[DFT (r2SCAN)] LaNi12B6 in Cmc21: local spin moment on Ni = 0.00 μB
[rev-vdW-DF2] O'3-NaNiO2 in C2/m: local spin moment on Ni = 0.70 μB [measured: ordered moment = 1 μB (monoclinic Jahn-Teller distorted layered structure, powder, for Ni, neutron diffraction)]
[optB88-vdW] antiperovskite MgNi3C: local spin moment on Ni = 0.00 μB
[rVV10] tetragonal Ni3P: local spin moment on Ni = 0.00 μB
[r²SCANh] CdCl2-type NiCl2 in R-3m: local spin moment on Ni = 1.66 μB [measured: ordered moment = 2.11 μB (CdCl2 type, for Ni)]
[revPBE] olivine LiNiPO4: local spin moment on Ni = 1.58 μB [measured: ordered moment = 2.2 μB (olivine, for Ni)]
[r²SCAN+rVV10] NiSO4·H2O in C2/c: local spin moment on Ni = 1.69 μB
[optB86b-vdW] C16 Zr2Ni in I4/mcm: local spin moment on Ni = 0.00 μB
[PBE+D3] rutile NiF2 in P42/mnm (remark: D3 may have made this false): local spin moment on Ni = 1.60 μB [measured: ordered moment = 2 μB (tetragonal, for Ni, 23 K)]
[BEEF-vdW] gaspéite (NiCO3): local spin moment on Ni = 1.58 μB [measured: ordered moment = 1.9 μB (for Ni, at 4.5 K, by neutron diffraction, on a powder)]
[optB88-vdW] vaesite (NiS2): local spin moment on Ni = 0.64 μB [measured: ordered moment = 1.205 μB (for Ni, 1.5 K, time-of-flight neutron powder diffraction)]
[PBE0] NiSO4 in Cmcm: local spin moment on Ni = 1.74 μB [measured: ordered moment = 2.1 μB (CrVO4 type, for Ni, neutron diffraction)]
[BEEF-vdW] L21 Ni2ZrAl: local spin moment on Ni = 0.00 μB
[BLYP] NiTa2O6 in P42/mnm: local spin moment on Ni = 1.55 μB [measured: ordered moment = 1.93 μB (tri-rutile, for Ni, 2 K, neutron powder diffraction)]
[LAK] CaCu5-type LaNi5: local spin moment on Ni = 0.70 μB
[LAK] L21 Ni2VGa: local spin moment on Ni = 0.00 μB, local spin moment on V = 0.00 μB
[BEEF-vdW] fcc Ni: local spin moment on Ni = 0.71 μB [measured: ordered moment = 0.62 μB (for Ni, neutron scattering)]
[revTPSS] NiNb2O6 in Pbcn: local spin moment on Ni = 1.56 μB
[r²SCAN+U+rVV10] CdCl2-type NiI2: local spin moment on Ni = 1.52 μB [measured: ordered moment = 1.6 μB (for Ni, 4.2 K, neutron diffraction)]
[r²SCAN+D3] Ni2SiO4 in Fd-3m: local spin moment on Ni = 1.65 μB [measured: Ni2SiO4 (Pnma): ordered moment = 2.08 μB (for Ni, 2 K, neutron powder diffraction)]
[rev-vdW-DF2] Ni3TeO6 in R3: local spin moment on Ni = 1.47 μB [measured: ordered moment = 2.03 μB (for Ni, neutron powder diffraction)]
[MS2] Ni2MnGa in Fm-3m: local spin moment on Ni = 0.73 μB, local spin moment on Mn = 3.57 μB [measured: ordered moment = 0.24 μB (L2_1, for Ni, extrapolated to 0 K, polarised neutron scattering), ordered moment = 3.84 μB (L2_1 austenite, for Mn, neutron diffraction)]